Computed values

compound & space group & case & observed & theory & remark & cell volume per atom [Å³ per atom] \\
\hline
indium gallium nitride InGa2N3 & No. 8 & -2% isotropic strain within the (100) plane & - & PET-OMAD-S+D3(BJ) (machine-learned potential) & - & 12.1 \\
bismuth niobium silicide BiNbSi2 & No. 186 & - & - & r2SCAN+D3(BJ)-ATM & - & 26.5 \\
Ta-Mo compound TaMo & No. 166 & P = 6 GPa & - & PET-OMat-S (machine-learned potential) & - & 16.9 \\
PbSiP2 & No. 156 & -0.5% isotropic strain within the (0001) plane & - & PBE+D3(BJ) & - & 25.1 \\
wolframite-type ScTaO4 & No. 13 & P = 5 GPa & - & PBE & - & 11.6 \\
ScBi2SbSe6 & No. 160 & - & - & PBE+D3(BJ) & - & 26.6 \\
PbAl2ZrO6 & Imm2 & -3% biaxial strain in the (010) plane & - & SevenNet-l3i5 (machine-learned potential) & - & 10.6 \\
Cu3PBi & Pmm2 & - & - & PET-MAD-S 1.6 (machine-learned potential) & doubtful: it relaxed to a cell whose proportions differ from the given one's by over 8% & 18.1 \\
zinc germanide Zn5Ge & No. 155 & - & - & PET-OMat-S (machine-learned potential) & doubtful: it relaxed to a cell whose proportions differ from the given one's by over 8% & 16.6 \\
Si2N2O & Cmc21 & - & volume 11.70 Å³/atom (diffraction) & PBE & - & 12.3 \\
Cd6S5Te & No. 156 & - & - & PBE & - & 27.4 \\
PtNi3GeSi3 & No. 6 & +1.6% isotropic strain within the (001) plane & - & SevenNet-0 (machine-learned potential) & - & 13.5 \\
B2 ZrRu & Pm-3m & - & volume 17.21 Å³/atom (diffraction) & MACE-MPA-0 (machine-learned potential) & - & 17.6 \\
tantalum vanadium oxide TaVO5 & No. 107 & - & TaVO5 (Pnma): volume 16.19 Å³/atom (diffraction) & PET-MAD-S 1.6 (machine-learned potential) & - & 16.9 \\
zinc-blende GaSb & F-43m & - & - & MACE-MPA-0 (machine-learned potential) & - & 29.8 \\
iron cobalt gallium carbide Fe3Co3Ga2C & No. 99 & +1% isotropic strain within the (001) plane & - & PBE & - & 11.3 \\